Within r²SCAN, monoclinic GaAl3PNAs2 (Cm) is found to have a volume of 19 Å³/atom. orthorhombic Ca5TeSe4 (Immm) (at a pressure of 0.5 GPa) was studied in BLYP, where its volume equals 29 Å³/atom. TiAg5 (P-62m) was studied in GGA-PBEsol, where its volume equals 16 Å³/atom. Within optPBE-vdW, hexagonal TaIrGe (P-62m) is found to have a volume of 16 Å³/atom. orthorhombic In3AlSbAs3 (Amm2) was studied in GGA-PBEsol, where its volume equals 28 Å³/atom. Within PET-MAD-S 1.6 (machine-learned potential), tetragonal GePbS4 (I-4) is found to have a volume of 28 Å³/atom. Within GGA-PBEsol, Ba2MgTe2I2 (I4/mmm) is found to have a volume of 39 Å³/atom. Within r²SCAN, tetragonal In2GaP3 (I-4m2) (at a pressure of 8 GPa) is found to have a volume of 22 Å³/atom. orthorhombic Pb4SeTe3 (Pmmm) was studied in r²SCAN, where its volume equals 34 Å³/atom. Within GFN1-xTB (tight binding), tetragonal Ag2CdI4 (I-42m) (-2.4% isotropic strain within the (100) plane) is found to have a volume of 37 Å³/atom. La2InCuSi2 (P-6m2) was studied in MS-PBEl, where its volume equals 23 Å³/atom. Within HSE06, orthorhombic RbNaAu2SeS (Amm2) is found to have a volume of 31 Å³/atom. Within HSE06, tetragonal MgTi2Cu3 (P4/mmm) is found to have a volume of 15 Å³/atom. Within HSE06, GaAl3N2Bi2 (Cmm2) is found to have a volume of 20 Å³/atom. In experiments on unstrained C (P63/mmc), the volume is 8.82 Å³/atom (diffraction). Within rVV10, graphite (C) (P63/mmc) (-1% uniaxial strain along [1-100]) is found to have a volume of 9 Å³/atom. Within HSEsol, hexagonal SrAg2Sn3 (P6/mmm) is found to have a volume of 25 Å³/atom. Within PET-OMat-S (machine-learned potential), CaYC4 (Cmmm) is found to have a volume of 15 Å³/atom. LuGaO3 (R-3c) was studied in HISS, where its volume equals 11 Å³/atom. orthorhombic Hf2TaNbSi2 (Immm) was studied in PET-OMat-S (machine-learned potential), where its volume equals 18 Å³/atom. Within PET-MAD-S 1.6 (machine-learned potential), monoclinic Ra2SrCaBr8 (C2/m) (uniaxially strained by +1% along [010]) is found to have a volume of 37 Å³/atom. Within r2SCAN+D3(BJ), W2MoS6 (Cm) (-1.2% biaxial strain in the (001) plane) is found to have a volume of 18 Å³/atom. tetragonal AgGeP2 (I-42d) was studied in r2SCAN+SOC, where its volume equals 21 Å³/atom. Al4AsSb3 (Pmm2) was studied in r2SCAN+D4, where its volume equals 27 Å³/atom. Within LAK, LiAgB2S4 (I-4) is found to have a volume of 16 Å³/atom. Within r²SCAN, alpha-Mg2C3 is found to have a volume of 13 Å³/atom. InPbTe (R-3m) was studied in rVV10, where its volume equals 40 Å³/atom. Within r²SCAN, rhombohedral VNbCN (R-3m) is found to have a volume of 10 Å³/atom. hexagonal SiSn (P-6m2) (at a pressure of 3 GPa) was studied in HSE06, where its volume equals 26 Å³/atom. cubic ZrPtPdZn (F-43m) was studied in HSE03, where its volume equals 16 Å³/atom. orthorhombic InGaTe3 (Cmc2_1) was studied in PET-OMat-S+D3(BJ) (machine-learned potential), where its volume equals 32 Å³/atom. Within r²SCAN, cubic K2TeI6 (Fm-3m) is found to have a volume of 44 Å³/atom. Within AM05, trigonal Nb2C (P-3m1) (+2.4% isotropic strain within the (10-10) plane) is found to have a volume of 14 Å³/atom.